DFT results

According to PBEsol+D3(BJ), InBAs$_{2}$ (P$\bar{4}$m2) has a density of states N(E) averaged over approximately E$_{F}$ ± 0.2 eV of 0.044 states/eV per atom.

At the DFT-r2SCAN level, B2 NiGa (Pm-3m) shows a density of states N(E) averaged over approximately E$_{F}$ ± 0.2 eV of 0.407 states/eV per atom and an average v$_{F}$ of 7.328 10⁵ m/s.

At the GFN1-xTB (tight binding) level, germanium-IV (at p = 8 GPa) shows a density of states N(E) averaged over approximately E$_{F}$ ± 0.2 eV of 0.176 states/eV per atom and an enthalpy relative to the diamond phase of 48.53 meV/atom.

At the rev-vdW-DF2 level, SnReS$_{2}$Se$_{2}$ (P3m1) shows a density of states N(E) averaged over approximately E$_{F}$ ± 0.2 eV of 0.509 states/eV per atom.

At the DFT (LDA) level, CrCo$_{3}$Tl$_{2}$Se$_{4}$ (P$\bar{4}$m2) (under +3.6% shear between [110] and [001]) (remark: doubtful) shows a density of states N(E) averaged over approximately E$_{F}$ ± 0.2 eV of 0.527 states/eV per atom, a spin polarization near the Fermi level of 39.08 % and a maximum site-projected spin moment of 2.536 μB.

At the DFT (LDA) level, RhCu$_{2}$Al$_{6}$ (C2/m) (at p = 15 GPa) (remark: doubtful) shows a density of states N(E) averaged over approximately E$_{F}$ ± 0.2 eV of 0.255 states/eV per atom.

At the revPBE level, 1T-TiTe2 (P-3m1) (-1.2% uniaxial strain along [1-100]) shows a density of states N(E) averaged over approximately E$_{F}$ ± 0.2 eV of 0.471 states/eV per atom and an average v$_{F}$ of 4.670 10⁵ m/s.

According to LDA (VWN), Ca$_{2}$CdGe (Fmmm) has a density of states N(E) averaged over approximately E$_{F}$ ± 0.2 eV of 0.360 states/eV per atom.

At the r2SCAN+rVV10 level, RuCoPtRh (P4mm) shows a density of states N(E) averaged over approximately E$_{F}$ ± 0.2 eV of 0.967 states/eV per atom, an average v$_{F}$ of 3.958 10⁵ m/s, a spin polarization near the Fermi level of -25.31 % and a maximum site-projected spin moment of 1.901 μB.

According to DFT-PBEsol, cubic PrAu₂Cd (Fm3̄m) ((001) in-plane biaxial strain of +2.25%) (remark: not the ground state) has a density of states N(E) averaged over approximately E$_{F}$ ± 0.2 eV of 2.625 states/eV per atom, an average v$_{F}$ of 1.373 10⁵ m/s, a spin polarization near the Fermi level of 75.71 %, a maximum site-projected spin moment of 1.981 μB, a ΔE vs. the undeformed cell of 2.979 meV/atom and a mean in-plane stress σ$_{∥}$ (positive = tensile) of 1.744 GPa.

At the revPBE+D3(BJ) level, Ga4PSb3 (P-43m) (remark: doubtful) shows a density of states N(E) averaged over approximately E$_{F}$ ± 0.2 eV of 0.014 states/eV per atom.

At the r2SCAN+rVV10 level, PtSSe (C2/m) (ε$_{biax}$ = -1.6% in the (001) plane) (remark: doubtful) shows a density of states N(E) averaged over approximately E$_{F}$ ± 0.2 eV of 0.117 states/eV per atom.

According to DFT-r2SCAN, Cu$_{3}$Al (P4/mmm) has a density of states N(E) averaged over approximately E$_{F}$ ± 0.2 eV of 0.291 states/eV per atom and an average v$_{F}$ of 10.54 10⁵ m/s.

At the WC level, Li$_{2}$NbSe$_{2}$ (P$\bar{4}$m2) (constrained to the Li$_{2}$CrSe$_{2}$ lattice) shows a density of states N(E) averaged over approximately E$_{F}$ ± 0.2 eV of 1.049 states/eV per atom.

At the DFT-PBEsol level, V2WMo2C5 (R-3m) shows a density of states N(E) averaged over approximately E$_{F}$ ± 0.2 eV of 0.481 states/eV per atom.

At the DFT-r2SCAN level, Nb2Cu (P4/mmm) shows a density of states N(E) averaged over approximately E$_{F}$ ± 0.2 eV of 0.623 states/eV per atom and an average v$_{F}$ of 4.859 10⁵ m/s.

At the DFT-PBEsol level, WVCN (Pmm2) (at 4 GPa) shows a density of states N(E) averaged over approximately E$_{F}$ ± 0.2 eV of 0.134 states/eV per atom.

According to DFT-PBEsol, CoNbO4 (Cmmm) (at 15 GPa) has a density of states N(E) averaged over approximately E$_{F}$ ± 0.2 eV of 0.339 states/eV per atom.

According to DFT-PBEsol, Re$_{3}$Mn$_{3}$Pt$_{2}$ (Amm2) (remark: doubtful) has a density of states N(E) averaged over approximately E$_{F}$ ± 0.2 eV of 0.465 states/eV per atom.

At the DFT-r2SCAN level, AlCd$_{2}$ (I4/mmm) (constrained to the AlAu$_{2}$ lattice) shows a density of states N(E) averaged over approximately E$_{F}$ ± 0.2 eV of 0.362 states/eV per atom.

According to DFT-PBEsol, NbSi$_{3}$C$_{2}$Ge$_{2}$ (Amm2) has a density of states N(E) averaged over approximately E$_{F}$ ± 0.2 eV of 0.331 states/eV per atom.

At the WC level, TaW6Mo (P2/m) (+2% biaxial strain in the (001) plane, other dimensions held) shows a density of states N(E) averaged over approximately E$_{F}$ ± 0.2 eV of 0.430 states/eV per atom.

At the DFT-r2SCAN level, Mo$_{3}$B (Cmcm) shows a density of states N(E) averaged over approximately E$_{F}$ ± 0.2 eV of 0.607 states/eV per atom.

According to DFT (LDA), La$_{2}$Co$_{3}$ (Cmce) has a density of states N(E) averaged over approximately E$_{F}$ ± 0.2 eV of 0.988 states/eV per atom, a spin polarization near the Fermi level of -31.39 % and a maximum site-projected spin moment of 0.895 μB. In the lab, La2Co3 (Cmce) shows an ordered moment of 0.35 μB (powder, for Co, neutron diffraction).

According to DFT (LDA), L10 NiFe has a density of states N(E) averaged over approximately E$_{F}$ ± 0.2 eV of 0.791 states/eV per atom, an average v$_{F}$ of 3.633 10⁵ m/s, a spin polarization near the Fermi level of -4.29 % and a maximum site-projected spin moment of 2.288 μB. Measurements on NiFe (alloy, Fm-3m) find an ordered moment of 2.6 μB (for Fe, neutron diffuse scattering).

At the DFT (LDA) level, HfTiTaN$_{3}$ (P3m1) shows a density of states N(E) averaged over approximately E$_{F}$ ± 0.2 eV of 0.371 states/eV per atom.

At the DFT (LDA) level, RuCoSi$_{2}$ (P2$_{1}$) shows a density of states N(E) averaged over approximately E$_{F}$ ± 0.2 eV of 0.794 states/eV per atom and a maximum site-projected spin moment of 0.000 μB.

According to DFT-r2SCAN, TiCu (P$\bar{6}$m2) has a density of states N(E) averaged over approximately E$_{F}$ ± 0.2 eV of 1.103 states/eV per atom and an average v$_{F}$ of 2.899 10⁵ m/s.

According to AM05, L12 yttrium trialuminide has a density of states N(E) averaged over approximately E$_{F}$ ± 0.2 eV of 0.311 states/eV per atom and an average v$_{F}$ of 7.880 10⁵ m/s.

According to vdW-DF-C09, MnCoAlSi (F$\bar{4}$3m) (+0.75% uniaxial strain parallel to [111]) (remark: doubtful) has a density of states N(E) averaged over approximately E$_{F}$ ± 0.2 eV of 0.751 states/eV per atom.

According to DFT (LDA), Ag6GaSb (Pmm2) has a density of states N(E) averaged over approximately E$_{F}$ ± 0.2 eV of 0.283 states/eV per atom.

According to revPBE, an ultrathin sheet of NbSn$_{3}$S$_{8}$ has a density of states N(E) averaged over approximately E$_{F}$ ± 0.2 eV of 0.364 states/eV per atom.